First-principles data

At the vdW-DF-C09 level, CaAg [Cmcm, No. 63] shows an electronic density of states near the Fermi level (within about 0.2 eV) of 0.575 states/eV per atom and a ⟨v_F⟩ of 5.690 10⁵ m/s.

According to DFT (PBEsol), Au substituting for Cu in Cu [Fm-3m] (1 in 27) has a substitution energy E_sub of -0.04 eV.

At the hybrid DFT (HSE06) level, an isolated sheet of GaS [R-3m, No. 166] (2 ML) shows an ionization energy of 6.47 eV. In experiments on GaS (P63/mmc), the ionisation energy is 6.5 eV (ultraviolet photoemission in ultrahigh vacuum).

According to DFT (PBE), the TiRuNiAl(110) surface [P4mm, No. 99] (4.3 Å thick) (remark: doubtful: it includes the strain energy of another functional's geometry) has a γ_surf of 1.88 J/m^2.

At the SevenNet-0+D3(BJ) (machine-learned potential) level, the (010) surface of gamma-TeO2 [P212121] (5.1 Å film) shows a γ_surf of 0.55 J/m^2.

At the rev-vdW-DF2 level, an isolated sheet of 2H-WSSe (2 ML) shows a computed E_g^dir of 1.179 eV. As measured, WSSe (alloy, P63/mmc) has an optical gap of 1.77 eV (1 layer, micro-photoluminescence peak).

According to DFT (PBEsol), Ti2CN [R-3m, No. 166] has a unit-cell parameter a of 3.004 Å and a unit-cell parameter c of 14.74 Å.

At the PET-OMAD-S (machine-learned potential) level, a neutral silicon-site vacancy (site 7 of 7) in ordered W0.5Mo0.5Ge0.25Si1.75 [Pm, No. 6] (24-atom simulation cell, with respect to the elemental phases) shows a defect formation energy of 2.43 eV.